rev-vdW-DF2 run on B2O3 (R-3c), +2% biaxial strain parallel to (0001) finished: CBM effective mass = 0.64 mₑ
r²SCAN run on AlAsO4 (I-4) finished: atomic volume = 16.3 A^3/atom; vs measured: AlAsO4 (P3121): volume = 13.63 Å³/atom (293 K, diffraction)
HSE06@PBE run on Al2B2N3P (Pmm2) finished: computed smallest valence-to-conduction band gap at the same k-point = 1.998 eV
LDA run on GeSiO4 (Cmmm) finished: lowest zone-center optical phonon frequency (negative if imaginary) = 181.2 cm⁻¹, ⟨ε∞⟩ = 3.842
PBEsol run on CdAs2 (I4122), +1% biaxial strain in the (001) plane finished: computed smallest valence-to-conduction band gap at the same k-point = 0.865 eV
MACE-MPA-0 (machine-learned potential) run on Si3GeO8 (P4/mmm) finished: atomic volume = 8.3 A^3/atom
r2SCAN+D3(BJ) run on W2SSe3 (Pmn2_1) finished: atomic volume = 19.9 A^3/atom
LDA run on TaVF (Cm) finished: atomic volume = 12.9 A^3/atom
PBEsol run on FeB-type TiSi finished: volumetric mass density = 4.180 g/cm³, mean nearest-neighbor separation = 2.554 Å, lattice parameter along the a axis = 5.887 Å, b-axis length = 2.765 Å, unit cell dimension c = 7.415 Å, average Ti-site bond length (10 nearest neighbors) = 2.745 Å; vs measured: density = 4.32 g/cm³ (orthorhombic, theoretical density), a = 6.55, b = 3.64, c = 4.99 Å (published cell of synthetic TiSi, on the paper's own axes)
PBE+D3(BJ) run on NbW3S8 (Pmm2) finished: atomic volume = 17.6 A^3/atom
PBEsol+D3(BJ) run on Ge5SiN8 (Pm), -1% strain applied along the [001] axis finished: computed smallest valence-to-conduction band gap at the same k-point = 2.248 eV
PET-OMat-S (machine-learned potential) run on HfGeW2O10 (Pmm2) finished: atomic volume = 13.1 A^3/atom
PBE run on Ru2NiAg (R-3m), in the Ru2NiCu lattice finished: density of electronic states g(E) within roughly 0.2 eV on either side of the Fermi level = 1.170 states/eV per atom, Fermi-surface average of vF = 3.409 10⁵ m/s
r²SCAN run on IrAl2 (I4/mmm) finished: density of electronic states g(E) within roughly 0.2 eV on either side of the Fermi level = 0.312 states/eV per atom, Fermi-surface average of vF = 5.701 10⁵ m/s
PBEsol run on Ba2BiSbO6 (P4/mmm) finished: ΔHf = -2.04 eV per atom
LAK run on Hf2SiGe (Pmmm), in the Ti2SiGe lattice finished: density of electronic states g(E) within roughly 0.2 eV on either side of the Fermi level = 0.320 states/eV per atom
PBEsol run on Y2TiAlO6 (P4/mmm) finished: volumetric mass density = 5.427 g/cm³, mean nearest-neighbor separation = 2.013 Å, lattice parameter along the a axis = 5.313 Å, unit cell dimension c = 3.779 Å, average Y-site bond length (12 nearest neighbors) = 2.662 Å
LDA run on SnReSeTe3 (P3m1) finished: computed electronic band gap = 0.00 eV
PET-OMat-S (machine-learned potential) run on BiSi2NbO8 (I-4m2), +1.5% strain applied along the [001] axis finished: atomic volume = 12.0 A^3/atom
r²SCAN run on InAlP2 (P-4m2), +1.6% (001) biaxial strain, out-of-plane dimension fixed finished: lowest zone-center optical phonon frequency (negative if imaginary) = 111.3 cm⁻¹
MACE-MPA-0 (machine-learned potential) run on TaNbMn2Ru4 (R-3m) finished: ΔHf = -0.25 eV per atom
r²SCAN run on AgNiP (Pnma) finished: density of electronic states g(E) within roughly 0.4 eV on either side of the Fermi level = 0.469 states/eV per atom
PET-OMat-S (machine-learned potential) run on TaNbC (P3m1) finished: ΔHf = -0.57 eV per atom
PBEsol run on MgZnSe2 (R3m), +1.5% strain applied along the [0001] axis (remark: without LO-TO splitting) finished: highest phonon wavenumber at q = 0 (without LO–TO splitting) = 289 cm⁻¹